tetragonal MnCoIr4Al2 (space group P4/mmm) by r2SCAN => calculated energy gap 0.00 eV
orthorhombic ZnPt3O6 (space group Cmmm) by r2SCAN => calculated energy gap 0.55 eV
orthorhombic K4(O2)F2 (space group Cmmm) by r²SCAN+rVV10 => calculated energy gap 1.07 eV
irarsite (IrAsS) (space group P213) by HSE06 => calculated energy gap 2.43 eV
RhIr2Sn3 (space group P63/mmc) by r2SCAN => calculated energy gap 0.00 eV
tetragonal LiHgTaS4 (space group I-4) by r²SCAN+rVV10 => calculated energy gap 1.45 eV
cubic Sr2Ge (space group Fm-3m) by G0W0 with spin-orbit coupling => calculated energy gap 0.98 eV
tetragonal Ag2HgSiTe4 (space group I-42m) by r²SCANh => calculated energy gap 0.71 eV
tetragonal PbWO4 (space group I41/amd) by HSE06 => calculated energy gap 4.78 eV; vs observed: PbWO4 (I41/a): optical gap = 4.3 eV (exciton peak from polarized reflectivity)
rhombohedral KTe2O6 (space group R-3m) by DD-r²SCANH with spin-orbit coupling => calculated energy gap 2.22 eV
rhombohedral Cs4Zn7Sn6Sb10 (space group R3c) by HSE06 => calculated energy gap 0.64 eV
monoclinic RbGaTe2 (space group C2/c) by DD-RSH-CAM with spin-orbit coupling => calculated energy gap 2.51 eV
K2Sn2S3 (space group I213) by HSE06 => calculated energy gap 1.54 eV
BaSi7P10 (space group P1) by HSE06 => calculated energy gap 1.37 eV
ScTi2N3 (space group I4/mmm) by r2SCAN => calculated energy gap 0.00 eV
rhombohedral BaW6O12 (space group R-3) by r2SCAN => calculated energy gap 2.21 eV
orthorhombic ZnSiO3 pyroxene by G0W0 with spin-orbit coupling => calculated energy gap 6.68 eV
monoclinic Cd4SbP3 (space group Pc) by r2SCAN => calculated energy gap 0.61 eV
SnRe2O6 (space group P-31m) by HSE06 => calculated energy gap 1.15 eV
trigonal Ca12N (space group P-3m1) by PBEsol => calculated energy gap 0.00 eV
rhombohedral TlF3 (space group R-3c) by G0W0 with spin-orbit coupling => calculated energy gap 4.46 eV
monoclinic Ca2OCl2 (space group P21/c) by HSE06 => calculated energy gap 5.74 eV
Rb5HoO4 (space group Pmmn) by HSE06 (remark: 4f levels left out) => calculated energy gap 3.13 eV
trigonal KLi2Ba4Fe2H15 (space group P-3m1) by HSE06 => calculated energy gap 3.28 eV
orthorhombic BiVTeO6 (space group P21212) by DD-r²SCANH with spin-orbit coupling => calculated energy gap 2.47 eV
monoclinic Cs2RbAsTe3 (space group C2/c) by HSE06 => calculated energy gap 1.37 eV
tetragonal NaLiZn4In2Te8 (space group P-4) by HSE06 => calculated energy gap 1.65 eV
orthorhombic Ba2Bi2O (space group Pccm) by r2SCAN => calculated energy gap 0.00 eV
monoclinic Cu3Mg2TaO6 (space group C2/m) by HSE06 => calculated energy gap 3.06 eV
Ca2FePdH6 (space group P4/mmm) by HSE06 => calculated energy gap 0.00 eV
cubic Ba3Bi4 (space group P213) by HSE06 => calculated energy gap 0.76 eV
monoclinic Zr2Ta2O9 (space group Pm) by HSE06 => calculated energy gap 3.90 eV